At the PBE+D3 level, Ag4In2SnSb in Pmm2 (under an applied pressure of 1.5 GPa) shows a density of states within about 0.2 eV of the Fermi energy of 0.384 states/eV per atom.
According to revPBE, LuMg3 in Pm-3m has a volume of 25.0 Å^3/atom.
According to PET-OMat-S (machine-learned potential), Sn4GeSi7 in Cm has a ΘD (elastic) of 327.1 K.
According to r2SCAN meta-GGA, B2NP in P-3m1 (remark: doubtful: it includes the strain energy of another functional's geometry) has a ΔEf of -0.23 eV/atom.
According to DFT (PBE), SnGeO4 in Pmn21 (+2% biaxial strain parallel to (010), zero out-of-plane strain) (remark: doubtful: the gap is so narrow that the bands may be inverted) has a CBM effective mass of 0.14 mₑ.
According to PBEsol+D3(BJ), tr3-CaSi2 (R-3m starting geometry (form 1)) has a volume of 21.2 Å^3/atom. Experiment gives CaSi2 (P-3m1) a volume of 22.25 Å³/atom (diffraction).
At the HSE06 hybrid DFT level, Ce3ZrO8 in P4/mmm (started as P4/mmm) shows a calculated band gap of 3.60 eV.
According to DFT (PBE), Mn in Im-3m has a volume of 10.8 Å^3/atom. In experiments on Mn (I-43m), the volume is 12.21 Å³/atom (298 K, diffraction).
According to HSE06 hybrid DFT, a two-dimensional (2D) nanosheet of PbSiAs2 has a calculated band gap of 0.77 eV.
At the DFT (PBEsol) level, Au in Fm-3m (biaxial ε∥ = -1.5%, (001) plane) shows a density of states within about 0.2 eV of the Fermi energy of 0.284 states/eV per atom, an average vF of 13.41 10⁵ m/s, an energy relative to the unstrained structure of 1.582 meV/atom and a mean biaxial stress (tension positive) of -1.103 GPa.
At the PET-OMAD-S (machine-learned potential) level, SrCaF4 in R-3m (biaxial ε∥ = +1.5%, (0001) plane) shows a lowest zone-centre optic mode frequency (negative when imaginary) of 113.4 1/cm.
According to Stillinger-Weber (force field), Zn3SSe2 in Cmc21 (biaxial ε∥ = -3%, (100) plane) has an energy relative to the unstrained structure of 16.36 meV/atom and a mean biaxial stress (tension positive) of -4.176 GPa.
At the PBE+U level, CsNiZn3F9 in P-6c2 shows a volume of 19.1 Å^3/atom.
According to PBE+D3(BJ), a two-dimensional (2D) nanosheet of CdBr2 has a mean 2D Young's modulus of 24.86 N/m.
According to PBE+D3(BJ), epsilon-InSe (+2% biaxial strain parallel to (0001), zero out-of-plane strain) has a ⟨dNN⟩ of 2.677 angstrom, a shortest bond length from In to its first coordination sphere of 2.677 angstrom and a longest In–X distance (X = first-shell neighbor) of 2.797 angstrom.
At the DFT (PBE) level, Pt3NiGeSi3 in Pm (biaxial ε∥ = -0.8%, (001) plane) shows a density of states within about 0.2 eV of the Fermi energy of 0.304 states/eV per atom, an energy relative to the unstrained structure of 1.512 meV/atom and a mean biaxial stress (tension positive) of -1.894 GPa.
According to PET-OMat-S (machine-learned potential), Al4NPAs2 in R3m has a G_Hill of 31.44 GPa, a Young's modulus E in the Hill approximation of 83.61 GPa, a second-order elastic constant C11 of 113.4 GPa, a second-order elastic constant C12 of 71.27 GPa, a second-order elastic constant C13 of 47.08 GPa and a second-order elastic constant C33 of 184.1 GPa.
According to GFN1-xTB (tight binding), Ga3PAs2 in Imm2 (remark: without LO-TO splitting) has a highest optical phonon frequency at Γ of 308 1/cm.
According to r2SCAN+rVV10, CdSnO2 in P4mm (under an applied pressure of 1 GPa) has an a-axis length of 3.871 angstrom, a c of 4.325 angstrom, a mass density of 6.740 g/cm³ and a ⟨dNN⟩ of 2.180 angstrom.
According to DFT (PBE), Mg2Cd2HgSe5 in P3m1 (+3% biaxial strain parallel to (11-20), zero out-of-plane strain) has an energy relative to the unstrained structure of 14.52 meV/atom and a mean biaxial stress (tension positive) of 2.641 GPa.
According to DFT (PBEsol), LiPS2 in P-3m1 has a ΔEf of -0.51 eV/atom.
At the DFT (PBEsol) level, orthorhombic Ca2Si (-3% [010] uniaxial strain) shows a CBM effective mass of 0.16 mₑ.
According to DFT (PBEsol), anatase HfO2 in I41/amd has a lowest zone-centre optic mode frequency (negative when imaginary) of 117.5 1/cm and a mean clamped-ion dielectric constant of 4.140. In experiments on HfO2 (phase not stated), the electronic permittivity is 4 (from refractive index squared).
At the EAM (force field) level, Co10NiAg in P3m1 shows a volume of 11.7 Å^3/atom.
At the r2SCAN+D3(BJ) level, In8TeSSe6 in Cm (biaxial ε∥ = -1.6%, (100) plane) shows a calculated direct band gap of 1.150 eV.
According to DFT (PBE), K2CuFeF6 in P4/mmm has a ΔEf of -2.26 eV/atom.
According to DFT (PBE), Dy2CoGeSi3 in Cmcm has a volume of 18.9 Å^3/atom.
At the DFT (PBE) level, HfVO4 in Cmmm (-1.5% [001] uniaxial strain) shows an a-axis length of 6.622 angstrom, a b of 6.686 angstrom, a c of 3.074 angstrom, a mass density of 7.161 g/cm³, a ⟨dNN⟩ of 1.970 angstrom and a shortest bond length from Hf to its first coordination sphere of 2.061 angstrom.
At the GFN1-xTB (tight binding) level, B20 CoSi in P213 (applied [001]–[110] shear of +3%) (remark: without LO-TO splitting) shows a highest optical phonon frequency at Γ of 419 1/cm. Experiment gives unstrained CoSi (B20 cubic, P213) a highest zone-centre phonon of 423.4 cm⁻¹ (single crystal, 40 K, inelastic neutron scattering).
At the SevenNet-0 (machine-learned potential) level, Zn3S2Te in I-4m2 (-4.5% biaxial strain parallel to (001), zero out-of-plane strain) shows a lowest zone-centre optic mode frequency (negative when imaginary) of 36.78 1/cm.
According to HSE06 hybrid DFT, a two-dimensional (2D) nanosheet of GeBiSbSe4 (-1.2% in-plane biaxial strain) (remark: doubtful) has an E_vac − E_VBM of 5.65 eV.
At the r2SCAN meta-GGA level, Fe3Si in Pm-3m shows a total magnetic moment per atom of 1.88 μB per atom. Experimentally, Fe3Si (Fm-3m) has a saturation moment per atom of 1.2 μB (saturation magnetization).